According to PBEsol, AlYS3 (Imma) has a density of 3.628 g cm⁻³, a mean nearest-neighbour (NN) spacing of 2.449 Å, an a of 6.419 Å, a lattice constant b of 9.361 Å, a c-axis lattice parameter of 6.463 Å and an average S-site bond length (2 nearest neighbors) of 2.394 Å.
According to PBEsol+SOC, ordered Sn0.5Ge0.5Se (R-3m) (+1% biaxial strain parallel to (0001)) has an average volume per atom of 24.1 Å³/atom.
At the PET-OMat-S (machine-learned potential) level, Cu2Co (Fm-3m) shows an average volume per atom of 13.8 Å³/atom.
According to TPSS, VInO4-I has a computed lowest direct band-gap energy E_dir of 3.155 eV.
According to r²SCAN, NiSi2 (I4/mcm) (+1.6% biaxial strain parallel to (001)) has a DOS within ~0.2 eV of EF of 0.274 states/eV per atom, a total energy per atom referenced to zero strain of 7.459 meV atom⁻¹ and an avg. in-plane stress (+ = tension) of 5.950 GPa.
At the PBEsol level, Mg7Li (P-6m2) (+1% biaxial strain parallel to (0001)) shows a DOS within ~0.2 eV of EF of 0.387 states/eV per atom, a total energy per atom referenced to zero strain of 1.038 meV atom⁻¹ and an avg. in-plane stress (+ = tension) of 0.789 GPa.
According to PET-OMat-S (machine-learned potential), PtAgCu4 (Cm) (remark: without LO-TO splitting) has an ω_max(Γ) of 219 cm⁻¹.
At the RPBE level, PbTiBa2O6 (P4/mmm) (under 4 GPa) shows a computed lowest direct band-gap energy E_dir of 0.543 eV.
According to PBEsol, Sn3S2Se (P-3m1) has a modulus of rigidity (Hill average) of 32.96 GPa, an E_VRH of 83.46 GPa, a C11 of 102.2 GPa, a C12 of 31.14 GPa, a C13 of 46.07 GPa and a C33 of 84.03 GPa.
At the HSE06 level, a sheet of FeCl2 shows a largest on-site spin moment of 3.660 Bohr magnetons.
According to PBEsol, IrEuGe3 (I4mm) has a density of 9.695 g cm⁻³, a mean nearest-neighbour (NN) spacing of 2.565 Å, an a of 4.388 Å, a c-axis lattice parameter of 10.00 Å and an average Eu-site bond length (17 nearest neighbors) of 3.340 Å. Experimentally, it has a = 4.43, c = 10.041 Å (tetragonal BaNiSn3-type, powder XRD).
At the LDA level, GaSbSeTe2 (R3m) shows an average volume per atom of 26.7 Å³/atom.
At the PET-OMAD-S (machine-learned potential) level, TiW4 (R-3m) (remark: without LO-TO splitting) shows an ω_max(Γ) of 277 cm⁻¹.
At the PBE level, ordered Sc0.5In0.5N (R-3m) (biaxially strained by +1% in the (0001) plane, cell otherwise fixed) shows a mean nearest-neighbour (NN) spacing of 2.308 Å, a d_min(Sc–first shell) of 2.276 Å and a longest Sc bond length in the first coordination shell of 2.308 Å.
According to PBE, In2AuLiSe4 (I-4) (remark: doubtful: it includes the strain energy of another functional's geometry) has a formation energy of -0.58 eV per atom.
According to PBEsol, AuLiF6 (R-3) (+1.6% biaxial strain parallel to (0001)) has a c-axis lattice parameter of 13.50 Å, a density of 5.104 g cm⁻³, a mean nearest-neighbour (NN) spacing of 1.928 Å, a d_min(F–first shell) of 1.911 Å, a longest F bond length in the first coordination shell of 2.049 Å and a relative change in the (0001) interplanar spacing of -1.092 %. In experiments on unstrained AuLiF6 (R-3), a = 4.995, c = 13.704 Å.
At the PBE level, PdNi3Si4 (Pm) (ε_[010] = +2.4%, uniaxial) shows a computed energy band gap of 0.00 eV.
At the AM05 level, Al2ScN3 (P3m1) (+1% biaxial strain parallel to (0001)) shows a computed energy band gap of 2.86 eV.
At the PBE level, ordered GeS0.5Se0.5 (R-3m) shows an average volume per atom of 21.3 Å³/atom.
At the PBEsol level, SnGeSi4 (C2221) shows a harmonic mean of the directional hole effective masses of 0.159 m_0 and an energy relative to the Imm2 ordering of -8.521 meV atom⁻¹.
At the rVV10 level, Mo3PtTe8 (Pmm2) (+1.5% biaxial strain parallel to (010)) shows an average volume per atom of 27.4 Å³/atom.
According to PBE, ordered Sn0.25Ge0.5Si0.25O2 (C2) has an average volume per atom of 16.1 Å³/atom.
At the r2SCANh level, CdF2 (P42/mnm) shows a computed energy band gap of 4.56 eV. When CdF2 (cubic fluorite, Fm-3m) is measured, the band gap is 8.0 eV.
At the PBEsol level, Ga2PSb (P-4m2) (+1.5% biaxial strain in the (001) plane, other dimensions held) (remark: without LO-TO splitting) shows an ω_max(Γ) of 308 cm⁻¹.